Simulation summary

r2SCAN meta-GGA run on Mn5Cu (Cmmm, orthorhombic) finished: calculated bandgap = 0.00 eV
HSE06 hybrid DFT run on Hf2OCl5 (I4/mmm, tetragonal), under biaxial strain of -2% in the (001) plane finished: calculated bandgap = 0.00 eV
DD-RSH-CAM run on zinc-blende CdS, [110]–[001] shear strain: +2.25% finished: calculated minimum direct band gap = 2.551 eV; vs experiment: unstrained CdS (F-43m): band gap = 2.5 eV
DFT (PBEsol) run on PuPt (Pm-3m, cubic) (remark: without LO-TO splitting) finished: highest optical phonon frequency at Γ = 88 cm⁻¹
HSE06 hybrid DFT run on WCr10 (C2/m, monoclinic), under biaxial strain of -0.5% in the (010) plane finished: mean atomic volume = 11.5 Å^3/atom
GW (G0W0@HSE06) run on Zn2SnSe4 (I-4, tetragonal) finished: calculated minimum direct band gap = 2.213 eV
DFT (PBEsol) run on AgInSe2 (P42/m) (remark: doubtful: it relaxed to a cell whose proportions differ from the given one's by over 8%; without LO-TO splitting) finished: highest optical phonon frequency at Γ = 246 cm⁻¹; vs experiment: AgInSe2 (I-42d): highest zone-centre phonon = 219 cm⁻¹ (single crystal, polarised far-infrared reflectivity at room temperature)
HSE06+D3 run on CClF3 (Cmc2_1, orthorhombic), 1.5 GPa finished: calculated minimum direct band gap = 8.784 eV
PBEsol+D3 run on ordered Cd0.5Zn0.5O (P3m1, trigonal), ε_[1-100] = -1%, uniaxial finished: mean atomic volume = 13.8 Å^3/atom
DD-r²SCANH run on alpha-KrF2, 2 GPa finished: calculated minimum direct band gap = 7.959 eV
r2SCAN meta-GGA run on ordered HgSe0.125Te0.875 (Pmm2, orthorhombic) finished: cell parameter a = 4.623 Å, length of lattice vector b = 9.253 Å, unit cell dimension c = 13.03 Å, mass density = 7.681 g/cm3, mean nearest-neighbour distance = 2.807 Å, minimum distance from Te to its nearest neighbors = 2.826 Å
TASK run on BiTeF (P3m1, trigonal) finished: onset of the high-absorption region (α ≥ 10/μm) = 2.786 eV, reflectance at 589 nm = 29.56 %, real refractive index (589 nm) = 3.381, k (589 nm) = 0.088, real refractive index (193 nm) = 1.179, k (193 nm) = 2.531